We ran GGA-PBEsol on Ga₃AlAsN₃ (Pm) and found that its density is 5.410 g/cm³, its mean distance to the nearest neighbour is 1.999 Å, its lattice constant a is 5.488 Å, its lattice constant b is 3.333 Å, its lattice constant c is 5.926 Å and its β of the conventional cell is 91.42 °. We ran PW91 on TiAu₂ (I4/mmm) and found that its density of states within about 0.2 eV of the Fermi level is 0.565 states/eV per atom, its mean Fermi velocity is 2.274 10⁵ m/s, its spin polarisation near the Fermi level is 40.43 % and its largest spin moment on one atom is 0.277 μB. We ran GGA-PBEsol on V_Hf⁰ (7-fold site) in cadmium hafnate (Cm) (30-atom simulation cell) (remark: doubtful: the moment doesn't fit the electron count, so bands are partly filled on this k-mesh) and found that its net spin moment of the cell is 2.672 μB and its largest spin moment on one atom is 0.433 μB. We ran r²SCAN on Tl_Ba in cubic barium tin oxide (Pm-3m) (1 out of 8) and found that its calculated widest gap near the Fermi level is 0.992 eV and its calculated gap between filled and empty levels is 0.142 eV. In the lab, undoped BaSnO3 (cubic perovskite, Pm-3m) shows a band gap of 2.99 eV (single crystal, 300 K, optical absorption). We ran PBE+D3(BJ) on a sheet of 1T-TiSe2 (P-3m1) (2 layers) and found that its cleavage energy is 0.60 J/m2. We ran DFT-LDA on TiCrN₂ (P4/mmm) and found that its calculated band gap is 0.00 eV. We ran r²SCAN on the (11-20) face of InScZnO₄ (R3m) (8.5 Å thick film) and found that its ionization energy is 5.57 eV. We ran GGA-PBE on MgScAg₂ (P4/mmm) (remark: doubtful: the average over energy may be far from the value at the Fermi level itself, and can even change the other way) and found that its density of states within about 0.4 eV of the Fermi level is 0.772 states/eV per atom.